Compound & Space group & System & experiment & Functional & Remark & Magnetic moment [μB/atom] \\
\hline
Co3ZnN & Pm-3m & - & - & WC & - & 0.59 \\
CoPt3Al2 & Pmma & - & - & PBE & - & 0.00 \\
Fe2 O18 P6 Rb1 & P-1 & - & - & PBE+U & - & 0.04 \\
Ag2VF6 & P-3m1 & - & - & PBE+D3(BJ) & - & 0.11 \\
Gd1 Mg2 Pt9 & P4/mbm & - & - & PBE+U & - & 0.58 \\
Fe1 Ni2 Pt1 & P2/m & - & - & PBE & - & 1.10 \\
TiCo2Al & P4/mmm & -3% uniaxial strain along [001] & unstrained TiCo2Al (L2_1, Fm-3m): saturation moment per atom 0.175 μB & PBE & - & 0.21 \\
Ag3 Fe2 Na11 O9 & P3 & - & - & PBE+U & - & 0.40 \\
ZrWNi & Imma & spins alternating (001) planes & - & PBE & - & 0.00 \\
Ni1 O4 W1 & P2/c & (100)-plane biaxial strain: -2% & - & PBEsol & - & 0.33 \\
Mn1 Zn3 & Pm-3m & keeping the Ni3Mn lattice & - & PBEsol & - & 0.34 \\
Fe1 Ge1 Nb4 & P4/mcc & - & - & PBE & - & 0.00 \\
GdPtHgMg & F-43m & at 3 GPa & - & r²SCAN & - & 1.82 \\
C3 Si3 Sn2 Ti2 & R3m & - & - & rev-vdW-DF2 & - & 0.06 \\
Fe1 Li2 P2 Se6 & P312 & - & - & r²SCAN+rVV10 & - & 0.36 \\
O6 Rb2 V1 W1 & P4/mmm & - & - & PBE+U & - & 0.00 \\
Nb1 O4 Ti1 & I-4m2 & shear strain of +2.25% between the [100] and [001] directions & - & PBEsol & - & 0.09 \\
K2NiTe2O6 & R-3m & - & - & r²SCAN & - & 0.00 \\
Co2 Ge1 Si1 & P4/mmm & [110] axis strained uniaxially by +1% & - & LDA (VWN) & - & 0.24 \\
Co1 Mg1 O2 & R-3m & P = 2 GPa & - & PBEsol & - & 0.75 \\
Au2 Fe1 Ni1 & P4/mmm & - & - & LDA & not the ground state & 0.88 \\
Co1 Fe3 & P4/mmm & - & Co1 Fe3 (phase not stated): saturation moment per atom 2.5 μB (approximate peak value of Fe-Co alloys near this composition) & r²SCAN & - & 2.45 \\
Ni1 O4 Sb1 Tl1 & R-3 & - & - & r²SCAN & - & 0.00 \\
Ni1 Pt1 & R-3m & - & Ni0.5Pt0.5 (alloy, Fm-3m): saturation moment per atom 0.22 μB (average moment per atom) & revTPSS & - & 0.52 \\
Al2 Fe1 La3 O9 & P4/mmm & under biaxial strain of +2% in the (110) plane, other dimensions fixed & - & PBEsol & - & 0.16 \\
Co3 Ir1 & Cmc21 & - & - & PBE & - & 1.32 \\
GdCoAgB2 & I-4m2 & - & - & PBEsol & - & 1.55 \\
S4 Sn1 V1 & Cmmm & P = 1.5 GPa & - & PBE & - & 0.18 \\
In2 Mn1 Sn1 Te4 & I-42m & (001)-plane biaxial strain: -0.8% & - & PBEsol & - & 0.00 \\
Al1 Fe3 H1 & Pm-3m & - & - & LDA & - & 1.23 \\
C1 Si1 V1 Zr1 & R3m & keeping the ZrTaCSi lattice & - & PBEsol & - & 0.10 \\
Ni & Fm-3m & - & saturation moment per atom 0.6 μB (bulk value) & r²SCAN+rVV10 & - & 0.72 \\